Simulation summary

Crystal  Symmetry  Case  Method  Remark  Result  experiment
Pb1 Sn1 Te2  #160  (11-20) surface, 8.8 Å thick layer  MS2  -  CBM depth below vacuum 3.75 eV  -
As5 Ga2 In4 P1  #5  Pb atom occupying an In lattice site (PbIn) (next to 3 As and 1 P), 1 out of 12  r²SCAN+rVV10  doubtful  substitutional energy 1.47 eV  -
Cr1 N1  #139  Pb atom occupying a Cr lattice site (PbCr), 1 out of 16  HSE  doubtful: it includes the strain energy of another functional's geometry  substitutional energy 7.07 eV  -
CaCdC4N4S4  C2  -  TASK  doubtful  directionally averaged hole effective mass (harmonic mean) 5.381 mₑ  -
Ni2 Pt2 Sc1 Zn1  #44  -  r²SCAN  -  calculated E_gap 0.00 eV  -
Fr4 Ir1 O4  #12  neutral Ir vacancy (VIr), 36 atoms per supercell  GGA-PBEsol  not the ground state  mean outward relaxation of the nearest neighbours around the defect 0.626 angstrom; maximum host-atom displacement 0.638 angstrom  -
La1 Ni1 Sc2  #123  Co atom occupying a Ni lattice site (CoNi), 1 out of 8  HSE  -  substitutional energy 0.72 eV  -
Al1 B1 N2  #7  (010) surface, 16.9 Å thick layer  GGA-PBEsol  -  surface energy 2.37 J/m²  -
C4 Ta3 W1  #12  -  HSE  -  calculated E_gap 0.00 eV  -
Ag1 W3  #221  Nb atom occupying a W lattice site (NbW), 1 out of 24  v2-sregTM  -  mean density of states in a window of roughly ±0.4 eV centred on EF 0.613 states/eV per atom  -
Co5 Ni1  #189  (10-10) surface, 3.7 Å thick layer  HSE  doubtful: it includes the strain energy of another functional's geometry  surface energy 1.47 J/m²  -
LaYS3  P21/m  (110) surface, 10.6 Å film  r²SCAN+SOC  -  calculated minimum direct band gap 1.849 eV  -
Fe2 Ta5 Ti1  #115  -  HISS  doubtful: the cells may differ in a second way, such as a distortion that only some of them made, so their differences needn't come from the stated change  enthalpy of mixing ΔH_mix from the Pm-3n end members Ta3Fe and Ti3Fe 1.126 meV/atom  -
Ag1 Ca2 Cu2  #15  (010) surface, 5.6 Å thick layer  HSE  -  calculated E_gap 0.00 eV  -
O12 Sb6 Te1  #148  -  SOGGA11  doubtful: it includes the strain energy of another functional's geometry  E_form -0.82 eV/atom  -
K2NaSbO4  I-4  (100) surface, 6.1 Å film  r²SCAN  -  ionization potential 6.11 eV  -
Ag1 Pb1 Pr1  #186  (10-10) surface, 8.4 Å thick layer  PBEsol+SOC  not the ground state  mean density of states in a window of roughly ±0.2 eV centred on EF 2.996 states/eV per atom; maximum site-projected spin moment 2.098 μ_B; magnitude of the largest atomic orbital magnetic moment 1.625 μ_B  -
MgHgO2  C2/c  (001) surface, 10.7 Å film  HISS  -  ionization potential 7.08 eV  -
CoPdP  P4/nmm  (100) surface, 5.3 Å film  DFT-LDA  -  workfunction 5.17 eV  -
C2 Cu1 F6 O6 S2  #2  -  r²SCAN+D3(BJ)  doubtful  me* 5.50 mₑ  -
Ge1 Mg1 O3  #11  -  mTASK  doubtful  directionally averaged hole effective mass (harmonic mean) 2.766 mₑ  -
Ag8 In5 Ni1  #38  Zn atom occupying an In lattice site (ZnIn) (site 2 of 5), 10% Zn-doped  GGA-PBEsol  -  mean density of states in a window of roughly ±0.4 eV centred on EF 0.336 states/eV per atom  -
Ni5GeS2  I4/mmm  -  r²SCAN+rVV10  -  E_form -0.41 eV/atom  -
B2 Fe1 Mn2  #127  (101) surface, 6.4 Å thick layer  GGA-PBEsol  -  calculated E_gap 0.00 eV  -
stannite-type Cu2ZnGeTe4  -  Zr atom occupying a Zn lattice site (ZrZn), 1 out of 4  DFT-LDA  -  calculated electronic gap between occupied and empty levels 0.000 eV  -
Ir1 Pt2 Ti1  #123  -  WC  -  mean density of states in a window of roughly ±0.4 eV centred on EF 0.515 states/eV per atom  -
Cu2 Si1  #189  -  GGA-PBEsol  without LO-TO splitting  highest optical phonon frequency at Γ 337 1/cm  -
NaGaO2  I-42d  Li substituting for Na, 1 in 8  RS-DDH  -  calculated widest DOS gap near the Fermi level EF 5.785 eV; calculated electronic gap between occupied and empty levels 5.785 eV  -
hexagonal Gd2O2S  P-3m1  -  r²SCAN+rVV10  -  maximum site-projected spin moment 6.754 μ_B  ordered moment 6.78 μB (powder, for Gd, 1.8 K, magnetisation plateau above 12 T)
B1 Ga1 In1 P3  #8  (010) surface, 5.5 Å thick layer  HSE  -  nearest-neighbor distance averaged over all atoms 2.120 angstrom; vertical distance between the film's topmost and bottommost nuclei 4.275 angstrom; minimum interatomic distance 1.910 angstrom  -
Au5 Sb1 Si1  #123  neutral interstitial N (N(i)), 28-atom simulation cell, with respect to the elemental phases  r²SCAN  doubtful: it includes the strain energy of another functional's geometry  ΔEf 2.43 eV  -
B11 TiAg  #129  In atom occupying a Ti lattice site (InTi), 1 out of 16  vdW-DF-cx  -  mean density of states in a window of roughly ±0.4 eV centred on EF 0.598 states/eV per atom  -